According to HSE, orthoferrite TmFeO3 (remark: 4f levels left out) has a calculated smallest direct gap of 3.65 eV.

At the r2SCAN+rVV10 level, AgBiOTe (#129) shows a calculated smallest direct gap of 0.72 eV.

According to HSE, CuScTe2 (#160) has a calculated smallest direct gap of 1.47 eV and a calculated Eg (with SOC) of 0.47 eV.

According to HSE, Sb2S3 (#14) has a calculated smallest direct gap of 2.28 eV. Experiment gives Sb2S3 (Pnma) a smallest direct gap of 1.72 eV (single crystal, direct, optical absorption).

At the HSE level, BaB2Se6 (#64) shows a calculated smallest direct gap of 2.71 eV and a calculated Eg (with SOC) of 2.70 eV.

At the HSE level, MgScAlO4 (#160) shows a calculated smallest direct gap of 6.15 eV.

According to HSE, LaOS (#64) has a calculated smallest direct gap of 3.08 eV and a calculated Eg (with SOC) of 2.50 eV. In experiments on LaOS (Cmce), the optical gap is 2.56 eV (the onset of absorption within the sulphur pairs, at an unstated temperature, by diffuse reflectance, on a powder).

At the HSE level, PbSb2Te4 (R-3m) shows a calculated smallest direct gap of 0.61 eV.

At the r2SCANh level, Zn5SeS4 (#82) shows a calculated smallest direct gap of 3.16 eV, a calculated Eg (with SOC) of 3.12 eV, a mass density of 4.40 g/cc and a formation energy ΔEcp relative to the most competing phases of 5 meV per atom.

According to HSE, AuSbF6 (#2) has a calculated smallest direct gap of 3.11 eV.

At the r2SCAN+U level, AgNi2SeO6 (#1) shows a calculated smallest direct gap of 0.19 eV and a calculated Eg (with SOC) of 0.07 eV.

According to HSE06+D3, InSbS3 (#62) has a calculated smallest direct gap of 2.16 eV, a calculated Eg (with SOC) of 2.01 eV, a mass density of 4.92 g/cc and a formation energy ΔEcp relative to the most competing phases of -12 meV per atom.

According to HSE, Mg5SeS4 (#139) has a calculated smallest direct gap of 3.68 eV.

According to HSE, Ba5Si8O21 (#15) has a calculated smallest direct gap of 6.30 eV.

According to HSE, Ga8O5(BO4)(BO3)3 (#8) has a calculated smallest direct gap of 4.82 eV, a mass density of 4.35 g/cc and a formation energy ΔEcp relative to the most competing phases of 6 meV per atom. As measured, Ga8O5(BO4)(BO3)3 (C2/m) has a band gap of 4.46 eV (powder, sol-gel synthesis).

At the r2SCAN+U level, CuZn2TeO6 (#73) shows a calculated smallest direct gap of 1.89 eV.

At the HSEsol level, Zn2GeS4 (#82) shows a calculated smallest direct gap of 3.11 eV, a calculated Eg (with SOC) of 3.08 eV, a mass density of 3.90 g/cc and a formation energy ΔEcp relative to the most competing phases of 19 meV per atom.

At the HSE level, CsPt2S3 (R-3m) shows a calculated smallest direct gap of 2.27 eV, a mass density of 6.55 g/cc and a formation energy ΔEcp relative to the most competing phases of -46 meV per atom.

At the HSE level, K2AgNbS4 (#70) shows a calculated smallest direct gap of 3.07 eV.

At the HSE level, BiSbSeBr (#166) shows a calculated smallest direct gap of 0.56 eV.

At the HSE level, BaBi2O4 (#12) shows a calculated smallest direct gap of 3.91 eV.

According to HSE06+D3, ilmenite NaSbO3 has a calculated smallest direct gap of 5.15 eV, a calculated Eg (with SOC) of 4.96 eV, a mass density of 5.13 g/cc and a formation energy ΔEcp relative to the most competing phases of -75 meV per atom. In experiments on NaSbO3 (R-3), the band gap is 3.6 eV (ilmenite) and the density is 4.8 g/cm³ (powder, commercial grade, about 95% pure).

At the r²SCAN level, YPaO4 (#141) shows a calculated smallest direct gap of 3.39 eV.

According to HSE, Cs3LaBi2O6 (#164) has a calculated smallest direct gap of 4.07 eV.